crystal, space group, case, method, result, observed
Co2Si2Ge, P-3m1, -, DFT (PBEsol), min. optical phonon freq. at Γ (imag. as negative) 156.9 cm^-1; ab-plane electron-phonon resistivity at room temperature 29.75 micro-ohm cm; 300 K lattice-scattering resistivity along c 47.46 micro-ohm cm; electron-phonon coupling parameter 0.237; 300 K electron mean free path 7.883 nm, -
Sr4Ti3O10, I4/mmm, "+1% biaxial strain in the (001) plane, other dimensions held", r2SCAN+D3(BJ), min. optical phonon freq. at Γ (imag. as negative) -85.06 cm^-1; direction-averaged optical dielectric constant 5.091; mean long-wavelength refractive index 2.256; double refraction (n_e − n_o) -0.032, "unstrained Sr4Ti3O10 (I4/mmm): electronic permittivity = 4.7 (powder, infrared reflectivity fit)"
IrSr2H5, I4mm, +1.2% uniaxial strain along [001], HSE06 hybrid DFT, min. optical phonon freq. at Γ (imag. as negative) 111.4 cm^-1, -
Zn4HgSTe4, I-4, -, Stillinger-Weber (force field), min. optical phonon freq. at Γ (imag. as negative) 73.22 cm^-1, -